DFT results

crystal; space group; system; method; remark; result; lab value
Pt2Ga3; P-3m1; +0.75% biaxial strain parallel to (0001); PBE+SOC; -; density of states within about 0.2 eV of the Fermi energy 0.219 states/eV per atom; -
brucite MgH2O2; -; at a pressure of 3 GPa; PBEsol+D3(BJ); -; volume 7.3 Å3/atom; MgH2O2 (P-3m1) at ambient pressure: volume = 8.15 Å³/atom (diffraction)
TiTaW2; P4mm; -; SevenNet-0 (machine-learned potential); -; "C44 12.92 GPa; Poisson's ratio (Hill) 0.448; longitudinal wave speed cL in a polycrystal 3.908 km s⁻¹; transverse wave speed cT in a polycrystalline solid 1.205 km s⁻¹; elastic-constant Debye temperature TD 160.6 K"; -
AlB2-type MgB2; P6/mmm; +1.6% uniaxial strain along [0001], other dimensions held; r²SCAN; -; electrical resistivity at 300 K 7.1 μΩ cm; unstrained MgB2 (P6/mmm): resistivity = 14.4 μΩ cm (polycrystal, 300 K, fully dense, minor MgO, four-probe)
Lu3InP; Pm-3m; -; PET-OMAD-S (machine-learned potential); -; bulk modulus 70 GPa; -
cubic BAs; -; +3% biaxial (001) strain at constant perpendicular cell length; LDA; -; effective mass of electrons 0.30 m0; -
AlAs; -; +2% biaxial strain parallel to (111); B3LYP; -; computed band gap 2.76 eV; unstrained AlAs (F-43m): band gap = 2.16 eV (298 K)
rocksalt CaSe; -; +2.25% [001] uniaxial strain, lateral dimensions fixed; PBEsol; doubtful; effective mass of electrons 0.38 m0; -
CsCl-type SiRu; -; -; PBEsol; -; "mass per unit volume 8.695 g cm⁻³; mean distance to the closest neighbouring atom 2.521 Å; lattice constant a 2.911 Å; mean Si-site bond distance (CN = 8) 2.521 Å"; density = 8.5 g/cm³ (β, B2), a = 2.9 Å (α, CsCl type)
ordered Al0.5Ga0.5N; R-3m; -; PBEsol; -; effective mass of electrons 0.32 m0; -
WNi; Pm-3m; -; revPBE; -; volume 13.7 Å3/atom; -
ordered Sc0.5In0.5N; P4/mmm; -3% biaxial strain parallel to (001); PBEsol; -; volume 11.5 Å3/atom; -